First-principles data

With PBEsol, we obtain for RuCuGa (I4mm) an average volume per atom of 12.9 Å³ per atom.

With PET-OMat-S (machine-learned potential), we obtain for C3 Ta2 V1 (C2/m) (Immm site ordering) an average volume per atom of 10.6 Å³ per atom.

With r2SCAN, we obtain for MoSi2-type Hf2Cu (I4/mmm) (-1.6% biaxial strain in the (001) plane) an average volume per atom of 18.3 Å³ per atom. When unstrained Hf2Cu (I4/mmm) is measured, the volume is 18.64 Å³/atom (diffraction).

With PBEsol, we obtain for MnGeO3 (R3c) (remark: not the ground state) an average volume per atom of 10.0 Å³ per atom. Experimentally, MnGeO3 (Pbca) has a volume of 12.07 Å³/atom (diffraction).